digallium pentatelluride (space group #87) | PET-OMat-S+D3(BJ) (machine-learned potential) | arithmetic mean of the Voigt and Reuss shear moduli: 19.69 GPa | Young's modulus E in the Hill approximation: 46.52 GPa | C11: 49.55 GPa | C12: 5.91 GPa | C13: 12.07 GPa | C33: 62.53 GPa
NbWS3Te (space group #156) | PBE+D3(BJ) (remark: doubtful) | average DOS within approximately ±0.2 eV of the Fermi level: 0.864 states/eV per atom
SnSi5C6 (space group #8), (001) in-plane biaxial strain of -3.6%, no out-of-plane cell relaxation | PBEsol | CBM effective mass: 0.36 m_e
iron nickel boride (Fe3NiB4) (space group #6), under biaxial strain of +0.8% in the (010) plane | PBE | lattice constant a: 4.025 Å | lattice parameter b: 2.935 Å | cell length c: 5.458 Å | crystal density: 6.940 g/cm^3 | average nearest-neighbor distance: 1.961 Å | smallest first-neighbour distance of iron: 2.118 Å
MoS2, sheet, -1.2% biaxial strain in its plane | PBE | lowest optical phonon frequency at Γ (imaginary shown as negative): 279.7 1/cm
cubic yttria, at 4 GPa | PBEsol | calculated lowest direct bandgap: 4.238 eV [expt.: Y2O3 (cubic, Ia-3) at ambient pressure: band gap 5.6 eV]
hafnium tungsten aluminum carbide (HfWAlC) (space group #187) | PET-OMat-S (machine-learned potential) | incompressibility: 174 GPa
silver antimony telluride (space group #131) | r2SCAN | average DOS within approximately ±0.4 eV of the Fermi level: 0.431 states/eV per atom | ΔE (vs. P4/mmm phase): 96.25 meV/atom
barium zirconium tin oxide (Ba2ZrSnO6) (space group #123), at 12 GPa | PBE | ΔV/V0: -6.869 %
WPI (space group #187) | rev-vdW-DF2 | enthalpy of formation: 0.22 eV atom⁻¹
Ag6InSn intermetallic (space group #123) | LDA | average DOS within approximately ±0.2 eV of the Fermi level: 0.251 states/eV per atom
Mo2Ta2Ge3Si5 (space group #38) | RPBE (remark: doubtful: it includes the strain energy of another functional's geometry) | enthalpy of formation: -0.26 eV atom⁻¹
CdI2-type ferrous chloride | rev-vdW-DF2 | enthalpy of formation: -0.84 eV atom⁻¹ [expt.: FeCl2 (R-3m): formation enthalpy -1.181 eV/atom (298 K, review of thermochemical data)]
Ni3PtGeSi3 (space group #6), under biaxial strain of -2.4% in the (001) plane | PBE | average DOS within approximately ±0.2 eV of the Fermi level: 0.345 states/eV per atom | strain energy: 12.90 meV/atom | direction-averaged in-plane stress σip (positive for tension): -6.576 GPa
yttrium scandium iron antimonide (Y3Sc3FeSb2) (space group #38), under uniaxial strain of +1% in the [010] direction | PET-OMat-S (machine-learned potential) | strain energy: 0.427 meV/atom | σ_uniaxial (tensile > 0): 0.548 GPa
zirconium disulfide, freestanding sheet | HSE06@PBE | calculated lowest direct bandgap: 2.893 eV
lithium bismuth selenide (LiBiSe2) (space group #160) | PBEsol | enthalpy of formation: -0.54 eV atom⁻¹
anatase titanium dioxide | LDA | cell volume per atom: 11.1 Å^3/atom [expt.: volume 12.01 Å³/atom (diffraction)]
In2Sc3N5 (space group C2/m) | revPBE | calculated lowest direct bandgap: 1.695 eV
indium gallium sulfide (InGaS2) (space group #160) | PET-OMat-S+D3(BJ) (machine-learned potential) | cell volume per atom: 23.8 Å^3/atom
Mn3PtNi8 intermetallic (space group #123), under biaxial strain of +3.6% in the (001) plane | PET-OMat-S (machine-learned potential) | strain energy: 17.70 meV/atom | direction-averaged in-plane stress σip (positive for tension): 6.182 GPa
indium phosphide (space group #194) | revPBE | average DOS within approximately ±0.2 eV of the Fermi level: 0.364 states/eV per atom | Fermi velocity averaged over the Fermi surface: 6.365 10⁵ m/s
InAl2As3 (space group P3m1), on the lattice of InAl2P3 | PBE | average nearest-neighbor distance: 2.414 Å | average As-site bond length (4 nearest neighbors): 2.451 Å
W3Mo5N8 (space group P-3m1), -3% uniaxial strain along [1-100], other dimensions held | PET-OMat-S (machine-learned potential) | strain energy: 18.42 meV/atom | σ_uniaxial (tensile > 0): -19.69 GPa
Ge3Si7 (space group #160), under biaxial strain of +1.5% in the (0001) plane | PBE | lattice constant a: 3.979 Å | cell length c: 47.74 Å | crystal density: 3.154 g/cm^3 | average nearest-neighbor distance: 2.400 Å | smallest first-neighbour distance of silicon: 2.366 Å | longest Si bond length in the first coordination shell: 2.434 Å
tin nitride (space group #220) | PET-OMAD-S (machine-learned potential) | incompressibility: 95 GPa [expt.: Sn3N4 (γ, spinel, Fd-3m): bulk modulus 149 GPa (equation of state)]
V4P2O (space group #187) | PBEsol | average DOS within approximately ±0.2 eV of the Fermi level: 1.160 states/eV per atom
Al2PAs (space group #31) | PET-OMat-S+D3(BJ) (machine-learned potential) | enthalpy of formation: -0.49 eV atom⁻¹
Cu3BiS3 (space group P212121), -1.2% biaxial strain in the (100) plane | PBE | calculated lowest direct bandgap: 0.541 eV [expt.: Cu3BiS3 (P212121): smallest direct gap 1.18 eV (film, 80 K, optical absorption onset)]
CuAu-ordered GaAlAs2 (space group P-4m2), -1.5% uniaxial strain along [100] | r2SCAN+D4 | cell volume per atom: 22.4 Å^3/atom
cobalt titanium oxide (Co2Ti2O7) (space group #43) | PBE+U | cell volume per atom: 13.1 Å^3/atom
barium calcium hafnium oxide (BaCaHf2O6) (space group #121), cell parameters taken from SrCaHf2O6 | optB86b-vdW | CBM effective mass: 0.85 m_e